Within vdW-DF2, BaSrSn in F-43m is found to have a bulk modulus of 21 GPa.
Within GW (G0W0@r²SCAN), Cs4RbCuO2Te in P4/mmm (shear strain of +2.25% between the [110] and [001] directions) is found to have a theoretical band gap of 1.7 eV.
3R-NbSe2 in R3m (-0.5% uniaxial strain along [11-20]) was studied in r²SCAN, where its density of states within about 0.2 eV of the Fermi level equals 0.911 states/eV per atom and its mean Fermi velocity equals 2.368 10⁵ m/s.
CaAl2Se4 in Cccm was studied in MACE-MPA-0 (machine-learned potential), where its formation energy equals -1.2 eV per atom.
β-cristobalite silicon(IV) oxide in I-42d was studied in rigid-ion Morse (force field) (remark: doubtful), where its volume equals 17 Å³ per atom. As measured, SiO2 (P3121) has a volume of 12.62 Å³/atom (diffraction).
LuAl in Pm-3m (uniaxially strained by +1.6% along [001]) was studied in optB86b-vdW, where its volume equals 21 Å³ per atom.
SrCa2Zn2P4 in C2/m was studied in MACE-MPA-0 (machine-learned potential), where its volume equals 22 Å³ per atom.
BaTiO3 in Amm2 was studied in RS-DDH, where its theoretical band gap equals 4.0 eV. Measurements on BaTiO3 (tetragonal, P4mm) find a band gap of 3.2 eV.
NaBaAgSnTe4 in I-4 was studied in rev-vdW-DF2, where its theoretical band gap equals 0.6 eV.
Within GGA-PBEsol, Zr2Ir3Cd2 in R-3m (uniaxially strained by -1.2% along [1-100]) is found to have a lowest optical phonon at the zone centre (negative if imaginary) of 70.69 cm⁻¹.
Within GGA-PBEsol, Li3MgZn6Al2 in R3m is found to have a theoretical band gap of 0.0 eV.
Within GLLB-SC, ordered Mg0.5Hg0.5S in Pmc21 is found to have an electron effective mass of 0.23 electron masses.
C2BiSbO6 in R3m was studied in r²SCAN+rVV10, where its electron effective mass equals 0.39 electron masses.
elemental fluorine in Fmmm (pressurized to 2 GPa) was studied in HSE06+D3 (remark: doubtful: two programs disagree under rVV10), where its volume equals 13 Å³ per atom.
Within r²SCAN, AgNiGaAl in P4mm is found to have a resistivity times mean free path, ρλ (in the basal plane) of 10.20 10⁻¹⁶ Ω m² and a resistivity times mean free path, ρλ (along c) of 11.22 10⁻¹⁶ Ω m².
Cd2Pb2AsP2Sb in C2 was studied in r²SCAN+rVV10, where its formation energy equals 0.0 eV per atom.
Ba2ZnTe2F2 in P-4m2 was studied in GGA-PBEsol, where its lowest optical phonon at the zone centre (negative if imaginary) equals 60.19 cm⁻¹, its mean electronic relative permittivity equals 5.864 and its long-wavelength refractive index (mean over directions) equals 2.422.
GaAl6As7 in R3m was studied in vdW-DF3-opt2, where its volume equals 23 Å³ per atom.
Within DFT-LDA, Zr2VS2Se4 in P3m1 is found to have a formation energy of -1.2 eV per atom.
LaNi2PC in Cmcm was studied in PET-MAD-S 1.6 (machine-learned potential), where its lowest optical phonon at the zone centre (negative if imaginary) equals 102.9 cm⁻¹.
Within GGA-PBEsol, SnB2TiS6 in R-3 is found to have an elastic constant C44 of 23.74 GPa, a Poisson's ratio (Hill average) of 0.295, a longitudinal speed of sound in a polycrystal of 5.252 km/s, a transverse speed of sound in a polycrystal of 2.832 km/s and an elastic Debye temperature of 349.6 K.
Within GGA-PBEsol, La2AsTe in R-3m is found to have a volume of 31 Å³ per atom.
Ca2Cu2BiAs in P-6m2 was studied in mBEEF, where its density of states within about 0.2 eV of the Fermi level equals 0.187 states/eV per atom.
Within HSE, FrNaHgS2 in I-4m2 is found to have a theoretical band gap of 1.7 eV.
Within rVV10, Sn2ZrF8 in C2/m (-1.2% biaxial strain in the (001) plane) is found to have a lattice constant a of 10.25 Å, a lattice constant b of 7.609 Å, a lattice constant c of 5.053 Å, a density of 4.255 g/cm³, a mean distance to the nearest neighbour of 2.096 Å and a shortest distance from Sn to its first shell of neighbours of 2.206 Å.
Within HSE, Ba2Mg3Zn in R-3m is found to have a lowest optical phonon at the zone centre (negative if imaginary) of 61.90 cm⁻¹.
Within r²SCAN, alpha-zirconium monosilicide is found to have a formation energy of -1.0 eV per atom. In the lab, ZrSi (Pnma) shows a formation enthalpy of -37 kcal/mol (FeB type, 298 K).
HfMoS2Te2 in P-6m2 was studied in HSE (remark: doubtful: it includes the strain energy of another functional's geometry), where its formation energy equals -0.9 eV per atom.
Within GGA-PBEsol, Mg2Zr2Cd in I4/mmm is found to have a density of states within about 0.2 eV of the Fermi level of 0.912 states/eV per atom, an elastic constant C11 of 73.44 GPa, an elastic constant C12 of 74.16 GPa, an elastic constant C13 of 58.28 GPa, an elastic constant C33 of 86.14 GPa and an elastic constant C44 of 65.50 GPa.
Pb6Se5 in C2/m was studied in PET-OMat-S (machine-learned potential), where its volume equals 31 Å³ per atom.
V3Se2 in I4/mmm was studied in PBEsol+DMFT, where its largest lasting moment of a d shell in the paramagnet equals 0.232 μB, its largest instantaneous moment of a d shell equals 1.922 μB and its mass enhancement of the quasiparticles equals 1.318.
monoclinic nitrogen(IV) oxide was studied in DD-RSH-CAM, where its theoretical band gap equals 7.3 eV.